## Be2 Se5 Zn3 in No. 160, (11-20) surface plane, d_slab = 3.8 Å
r2SCAN meta-GGA results
ionization energy: 6.29 eV

## Ge2 Nb1 Sc2 Ta1 in No. 115
DFT (PBEsol) results
E_f: -0.67 eV/atom

## Co3 Fe2 Pt5 in No. 123, (110) surface plane, d_slab = 3.8 Å
DFT (PBEsol) results
magnetization M: 1.48 μB per atom

## Hg1 S1 Se2 Zn2 in No. 1
PET-OMat-S+D3(BJ) (machine-learned potential) results
Hill shear modulus: 22.70 GPa
Young's modulus (Voigt–Reuss–Hill average): 60.51 GPa
Hill-averaged Poisson ratio: 0.333
polycrystalline longitudinal elastic wave velocity vl: 3.842 km/s
vt (polycrystal): 1.924 km/s
θD from elastic constants: 224.2 K

## Bi1 C4 Y8 in No. 12, neutral C-site vacancy (V_C) (site 2 of 2), periodic cell with 26 atoms
r2SCAN+SOC results
DOS near EF (about ±0.4 eV): 0.780 states/eV per atom

## Rb2O in R-3m, (11-20) surface, 6.3 Å film
DFT (PBEsol) results
remark: doubtful: the cells may differ in a second way, such as a distortion that only some of them made, so their differences needn't come from the stated change
surface energy: 0.21 J/m2

## Cu2 In1 Rh1 in No. 119, (100) surface plane, d_slab = 5.8 Å
GAM results
remark: doubtful: it includes the strain energy of another functional's geometry
surface energy: 1.37 J/m2

## Bi4 Cl4 S3 Se1 in No. 6
r2SCAN+D3(BJ) results
remark: doubtful: the cell and its end members may not have kept one structure
ΔE_mix vs. Pnma BiSCl and Pnma BiSeCl: 3.910 meV per atom

## kagome metal potassium vanadium antimonide, As at the Sb position (As_Sb) (3-fold site), sublattice concentration 1/15
r2SCAN meta-GGA results
ΔE_sub: -0.37 eV

## C2 Hf3 N3 Zr2 in No. 8, B at the C position (B_C) (next to 3 Hf and 3 Zr), sublattice concentration 1/6
HSE06 hybrid DFT results
remark: doubtful: it includes the strain energy of another functional's geometry
ΔE_sub: 0.98 eV

## wurtzite zinc telluride, Hf at the Zn position (Hf_Zn), sublattice concentration 1/18
GW (G0W0@r2SCAN) results
calculated maximum gap around the Fermi energy: 1.835 eV
calculated occupied-unoccupied gap: 0.365 eV
measured: ZnTe (P63mc): band gap 2.3 eV (nanostructure, micro-photoluminescence of single nanowires at room temperature)

## Mg4 O8 Si1 Sn1 in No. 12, neutral O-site vacancy (V_O) (next to 3 Mg and 1 Si), 28-atom supercell, referenced to the pure elements
MACE-MPA-0 (machine-learned potential) results
E_form: 6.68 eV

## Al1 Cr1 Mn1 Ti1 in No. 216, (110) surface plane, d_slab = 8.4 Å
r2SCAN+rVV10 results
remark: doubtful
DOS near EF (about ±0.2 eV): 0.672 states/eV per atom
spin polarization near the Fermi level: -40.64 %
largest local magnetic moment (spin contribution): 3.573 μB

## Hf2 S10 Sn3 in No. 164, neutral S-site vacancy (V_S) (site 5 of 5), 45-atom supercell, referenced to the pure elements
PET-OMAD-S+D3(BJ) (machine-learned potential) results
E_form: 1.98 eV

## CmPd3 in No. 221
DFT (PBEsol) results
remark: not the ground state
magnetization M: 1.74 μB per atom

## As1 Br6 K1 Li2 in No. 148
HSE03 results
calculated band-gap energy: 3.78 eV

## scheelite-type BaMoO4 in I41/a, (001) surface, 12.6 Å film
DFT-LDA results
calculated minimum direct band gap: 3.963 eV
measured: bulk BaMoO4 (scheelite, I41/a): optical gap 4.5 eV (powder, ball-milled 5 h at 500 rpm, crystallite size 24 nm, UV-Vis absorption)

## Al6 Sr5 in No. 187
DFT-LDA results
DOS near EF (about ±0.4 eV): 0.611 states/eV per atom

## Cd3Zn2S2Te3 in R3m, (11-20) surface, 4.3 Å film
GAM results
calculated band-gap energy: 2.21 eV

## caesium tetraiodomercurate in No. 4, neutral Cs self-interstitial (Cs_i), 28-atom supercell, referenced to the pure elements
HSE06 hybrid DFT results
remark: doubtful: it includes the strain energy of another functional's geometry
E_form: -0.47 eV

## Ga1 In2 Se2 Te1, neutral In-site vacancy (V_In) (site 1 of 4) in a sheet, 36-atom supercell, referenced to the pure elements
DFT (PBEsol) results
E_form: 3.24 eV

## La3Ag5Zn6 in C2/m
r2SCAN meta-GGA results
unit-cell edge length a: 14.21 Å
b-axis length: 9.463 Å
c lattice constant: 4.505 Å

## S4 Sn3 Te4 Ti1 in No. 12, Cl at the S position (Cl_S), sublattice concentration 1/12
r2SCAN+SOC results
remark: doubtful: it includes the strain energy of another functional's geometry
ΔE_sub: -1.01 eV

## N2 Sc1 Y1 in No. 166, (10-10) surface plane, d_slab = 5.7 Å
r2SCAN+SOC results
electron work function: 3.38 eV

## Si4 Ti1 V1 in No. 12, neutral Ti-site vacancy (v_Ti), 36-atom supercell, referenced to the pure elements
DFT (PBEsol) results
remark: doubtful: it relaxed to a cell whose proportions differ from the given one's by over 8%
E_form: 2.18 eV

## La2AsSe in P4/mmm, S substituting for Se, 1 in 8
DFT (PBEsol) results
DOS near EF (about ±0.4 eV): 0.385 states/eV per atom

## Ni5Ga4Al in P4/mmm
r2SCAN+rVV10 results
average volume per atom: 11.8 A^3/atom

## Mn1 Nb8 in No. 139
DFT (PBEsol) results
DOS near EF (about ±0.2 eV): 1.147 states/eV per atom

## Ag2 Cu1 Se4 Sn1 in No. 82, neutral Cu-on-Sn antisite defect (Cu_Sn), periodic cell with 32 atoms
DFT (PBEsol) results
DOS near EF (about ±0.4 eV): 0.567 states/eV per atom

## M'-yttrium orthotantalate in No. 13, Sn at the Ta position (Sn_Ta), sublattice concentration 1/4
r2SCAN+D3(BJ)-ATM results
total magnetization of the cell: 1 μB
largest local magnetic moment (spin contribution): 0.284 μB

## Nb3 Ni1 Se6 in No. 182
HISS results
remark: not the ground state
largest local magnetic moment (spin contribution): 1.498 μB

## Cs1 Na1 Sb1 Tl1 in No. 160
PBEsol+D3(BJ) results
calculated band-gap energy: 0.45 eV